DFT results

tetragonal barium metatantalate (P4/mmm), (1 0 0) facet | band alignment in G0W0 (on r2SCAN's bands) | quasiparticle ionisation energy (IE) from G_0W_0 6.89 eV | one-shot GW electron affinity at the most stable facet 2.95 eV
L12 LaPd3 (Pm-3m) | BEEF-vdW | heat of formation -0.83 eV/atom
CdSb2O6 (P42/mnm) | r2SCAN+rVV10 | density ρ 6.85 g/cm3 | decomposition energy ΔEd (compound minus competing phases) 42 meV atom⁻¹ | cohesive energy 4.23 eV/atom
SnS:Ag ([Ag] = 10^20.3 cm⁻³, growth temperature 700 °C, anion share 1) | HSE (33% exact exchange) | acceptor transition level relative to the VBM 0.00141 eV
scheelite-type rubidium pertechnetate | r²SCAN | V/N 18.7 A^3/atom [experiment: volume = 18.70 Å³/atom (diffraction)]
monoclinic CuSe2Br (P21/c) | HSE06 | calculated minimum direct energy gap 1.68 eV
Pd(100) surface kept at 400 K and dosed with silver at 100 ML/s | PBE barriers and bonds in kinetic Monte Carlo | decimal logarithm of the island density per square centimetre 12.73 | uncovered seed fraction at 1 ML 9.84 %
Na3TbCl6 (P21/c) | r2SCAN+rVV10 (remark: 4f levels left out) | calculated minimum direct energy gap 5.81 eV
GaSe, doped with 10^18 cm⁻³ Zn, grown at 900 °C with anion share 0.8 | VASP (PBEsol with hybrid band edges) | log10 of the hole concentration in cm⁻³ 15.21 | log₁₀ solid solubility (cm⁻³) 18.41 | dopant chemical potential relative to saturation -0.171 eV
orthorhombic KNdTi2O6 (Amm2) | r²SCAN | density ρ 4.05 g/cm3 | decomposition energy ΔEd (compound minus competing phases) 62 meV atom⁻¹
monoclinic Y2HfTe5 (C2/m) | r2SCAN+rVV10 | heat of formation -1.36 eV/atom
monoclinic LaTeI (P21/c) | r²SCAN | V/N 40.5 A^3/atom